Computed values

1. Pt2CoSi6 [Immm]: PBE atomic volume 15.1 A^3/atom
2. Na3HF2 [C2/m]: PET-OMAD-S (machine-learned potential) atomic volume 12.9 A^3/atom
3. PtSi [Pm-3m]: PET-OMat-S (machine-learned potential) atomic volume 14.5 A^3/atom; vs measured: PtSi (Pnma): volume = 14.95 Å³/atom (diffraction)
4. AlGa2BiP4 [Pm]: PET-OMat-S (machine-learned potential) atomic volume 23.2 A^3/atom
5. AgMo [Cmmm], +1.6% (001) biaxial strain: LDA atomic volume 15.6 A^3/atom
6. huntite-type Sc3LaB4O12: SevenNet-0 (machine-learned potential) atomic volume 11.4 A^3/atom; vs measured: Sc3LaB4O12 (Cc): volume = 11.10 Å³/atom (diffraction)
7. Sr2TiSi2O8 [P4bm]: PBE atomic volume 14.2 A^3/atom; vs measured: volume = 13.38 Å³/atom (293 K, diffraction)
8. In2AsSb [P3m1]: PBE atomic volume 33.0 A^3/atom
9. WC-type MoN [P-6m2]: optB88-vdW atomic volume 10.3 A^3/atom; vs measured: MoN (P63mc): volume = 10.01 Å³/atom (diffraction)
10. skutterudite Os4SrSb12: r²SCAN+D3(BJ) atomic volume 23.9 A^3/atom
11. W2Se3Te [Imm2], -0.5% biaxial strain in the (010) plane: PET-MAD-S 1.6+D3(BJ) (machine-learned potential) atomic volume 21.9 A^3/atom
12. gamma-TiCu [P4/nmm], at 10 GPa: PET-MAD-S 1.6 (machine-learned potential) atomic volume 13.2 A^3/atom; vs measured: TiCu (P4/nmm) at ambient pressure: volume = 14.22 Å³/atom (diffraction)
13. Sn2CuPd [P-3m1]: PBEsol atomic volume 19.0 A^3/atom
14. α-Ga2O3 [R-3c], +1.5% (0001) biaxial strain: PBEsol atomic volume 9.9 A^3/atom; vs measured: unstrained Ga2O3 (C2/m): volume = 10.44 Å³/atom (273 K, diffraction)
15. hexagonal Lu2O3: PBEsol (remark: doubtful) atomic volume 12.5 A^3/atom; vs measured: Lu2O3 (I213): volume = 13.94 Å³/atom (diffraction)
16. AlGaTa2 [Pmmm]: SevenNet-0 (machine-learned potential) (remark: doubtful: it relaxed to a cell whose proportions differ from the given one's by over 8%) atomic volume 16.6 A^3/atom